orthorhombic ScTi3O4 (Cmmm) by PBE → density of states within about 0.2 eV of the Fermi energy 0.538 states/eV per atom
cubic Cu5Co3 (Im-3m) by r2SCAN+rVV10 → density of states within about 0.2 eV of the Fermi energy 0.621 states/eV per atom, spin polarization near the Fermi level -49.17 %, highest spin moment of any atom 1.891 μB
orthorhombic WTi3Si4 (Pmm2), +0.5% biaxial strain in the (010) plane by PBEsol → density of states within about 0.2 eV of the Fermi energy 0.501 states/eV per atom, strain energy 0.571 meV per atom, mean in-plane stress σ∥ (positive = tensile) 1.187 GPa
monoclinic NaLaAg2Zn2 (Cm), -0.8% uniaxial strain along [010] by PBEsol → density of states within about 0.2 eV of the Fermi energy 0.630 states/eV per atom, strain energy 0.366 meV per atom, uniaxial stress (+ tensile, − compressive) -0.505 GPa
orthorhombic ordered Ta0.5Nb0.5P (Pmm2), -0.5% uniaxial strain along [100] by r2SCAN → density of states within about 0.2 eV of the Fermi energy 0.155 states/eV per atom
trigonal TaWSi2C4 (P3m1), -2.4% biaxial strain in the (0001) plane by r2SCAN → density of states within about 0.2 eV of the Fermi energy 0.382 states/eV per atom, strain energy 19.50 meV per atom, mean in-plane stress σ∥ (positive = tensile) -11.21 GPa
trigonal NbSi3C2Ge2 (P3m1), at 6 GPa by LDA → density of states within about 0.2 eV of the Fermi energy 0.457 states/eV per atom
hexagonal InBiS2 (P-6m2) by AM05 → density of states within about 0.2 eV of the Fermi energy 0.221 states/eV per atom, avg. Fermi velocity vF 3.943 10⁵ m/s
orthorhombic PdIrSi (Amm2) by PBE → density of states within about 0.2 eV of the Fermi energy 0.440 states/eV per atom
rutile tungsten dioxide by PBE → density of states within about 0.2 eV of the Fermi energy 0.260 states/eV per atom, shear modulus (VRH average) 151.8 GPa, aggregate Young's modulus Y (VRH) 387.7 GPa, C11 428.3 GPa, C12 322.2 GPa, C13 152.2 GPa
Ta2Be (I4/mcm) by LAK → density of states within about 0.2 eV of the Fermi energy 0.530 states/eV per atom
tetragonal CsMn2P2 (I4/mmm), -1.6% biaxial strain in the (001) plane by PW91 → density of states within about 0.2 eV of the Fermi energy 0.698 states/eV per atom, spin polarization near the Fermi level -62.61 %, highest spin moment of any atom 1.772 μB, strain energy 4.186 meV per atom, mean in-plane stress σ∥ (positive = tensile) -1.906 GPa; vs experiment: unstrained CsMn2P2 (I4/mmm): ordered moment 2.94 μB (for Mn, 3.5 K, neutron powder diffraction)
monoclinic ordered Zr0.5Ti0.5Si (P21/m), +3% biaxial strain in the (100) plane, other dimensions held by PBEsol → density of states within about 0.2 eV of the Fermi energy 0.304 states/eV per atom, strain energy 29.94 meV per atom, mean in-plane stress σ∥ (positive = tensile) 9.371 GPa
cubic Ti3InN4 (Pm-3m) by LDA → density of states within about 0.2 eV of the Fermi energy 0.450 states/eV per atom
face-centered cubic gold by LDA (remark: doubtful) → density of states within about 0.2 eV of the Fermi energy 0.279 states/eV per atom, C11 217.0 GPa, C12 189.0 GPa, ν (Hill average) 0.438, vL (polycrystal) 3.428 km s⁻¹; vs experiment: C11 192.44 GPa (single crystal, 296.5 K), C12 157 GPa (single crystal, 298 K, adiabatic), Poisson's ratio 0.42 (fcc, as drawn), longitudinal speed of sound 3.24 km/s (polycrystal, 295 K)
monoclinic ordered NbAs0.25P0.75 (C2), +1.6% biaxial strain in the (001) plane by vdW-DF-cx (remark: doubtful) → density of states within about 0.2 eV of the Fermi energy 0.132 states/eV per atom
hexagonal ScAuSi (P-6m2), -1.5% biaxial strain in the (0001) plane, other dimensions held by PBEsol (remark: doubtful: the average over energy may be far from the value at the Fermi level itself, and can even change the other way) → density of states within about 0.2 eV of the Fermi energy 0.374 states/eV per atom
Zn6SnGe (Pmm2), on the lattice of Cu6SnGe by PBEsol → density of states within about 0.2 eV of the Fermi energy 0.292 states/eV per atom
δ-titanium nitride by WC → density of states within about 0.2 eV of the Fermi energy 0.407 states/eV per atom, avg. Fermi velocity vF 7.252 10⁵ m/s
antifluorite magnesium stannide by PBEsol → density of states within about 0.2 eV of the Fermi energy 0.077 states/eV per atom
WReS3Se, 2D form, +3% uniaxial strain in its plane, at right angles to a shortest lattice vector by PBE → density of states within about 0.2 eV of the Fermi energy 0.525 states/eV per atom, strain energy 6.502 meV per atom, 2D uniaxial stress σ (positive in tension) 2.432 N/m
orthorhombic ordered PtGe0.5Si0.5 (Pmn21), -1% biaxial strain in the (010) plane by PBE → density of states within about 0.2 eV of the Fermi energy 0.244 states/eV per atom, strain energy 2.174 meV per atom, mean in-plane stress σ∥ (positive = tensile) -2.127 GPa
cubic Pt2ReGa (Fm-3m) by MS2 → density of states within about 0.2 eV of the Fermi energy 1.103 states/eV per atom, avg. Fermi velocity vF 3.008 10⁵ m/s
trigonal Ba2SrSi6 (P-3m1) by PBEsol → density of states within about 0.2 eV of the Fermi energy 0.308 states/eV per atom
cubic TiCo2Be (Fm-3m), +2.25% biaxial strain in the (110) plane by PBE (remark: doubtful) → density of states within about 0.2 eV of the Fermi energy 0.177 states/eV per atom
rhombohedral cadmium tin phosphide (CdSnP2) (R3m) by LAK → density of states within about 0.2 eV of the Fermi energy 0.045 states/eV per atom
PtCoNi2Si4 (Pm) by r2SCAN → density of states within about 0.2 eV of the Fermi energy 0.263 states/eV per atom
hexagonal Na2AuNbO4 (P-6m2) by AM05 (remark: doubtful: the k-mesh, or the interpolation on it, may be too coarse) → density of states within about 0.2 eV of the Fermi energy 0.162 states/eV per atom
Cs3NbAl2Si3 (P-62m) by PBE → density of states within about 0.2 eV of the Fermi energy 0.972 states/eV per atom
trigonal ordered Ga0.5Al0.5 (P-3m1) by r2SCAN → density of states within about 0.2 eV of the Fermi energy 0.377 states/eV per atom
hexagonal Nb4N2O (P-6m2) by PBEsol → density of states within about 0.2 eV of the Fermi energy 0.554 states/eV per atom
Ni (Fm-3m) by LDA → density of states within about 0.2 eV of the Fermi energy 1.593 states/eV per atom, avg. Fermi velocity vF 2.973 10⁵ m/s, spin polarization near the Fermi level -79.45 %, shear modulus (VRH average) 113.3 GPa, aggregate Young's modulus Y (VRH) 296.8 GPa, C11 353.0 GPa; vs experiment: shear modulus 80 GPa, Young's modulus 206 GPa (purity >98%), C11 246.5 GPa (cubic, single crystal, 298 K)